Q: What does CHGNet 0.3.0 (machine-learned potential) give for tetragonal sodium niobate in P4/mbm (-1% biaxial strain in the (110) plane)?
A: The V/N is 12.3 A^3/atom.
In the lab, unstrained NaNbO3 (Pbcm) shows a volume of 11.89 Å³/atom (diffraction).

Q: What does r²SCAN give for MoTaSi$_2$ in Pmm2 (at 2.5 GPa)?
A: The V/N is 14.7 A^3/atom.

Task: estimate the RPBE result for In$_2$GaAsSb$_2$ in P3m1 (at 4.5 GPa).
Answer: V/N 30.2 A^3/atom

Q: What does r²SCAN give for Y$_2$ScInN$_4$ in R-3m?
A: The directionally averaged hole effective mass (harmonic mean) is 0.584 m0.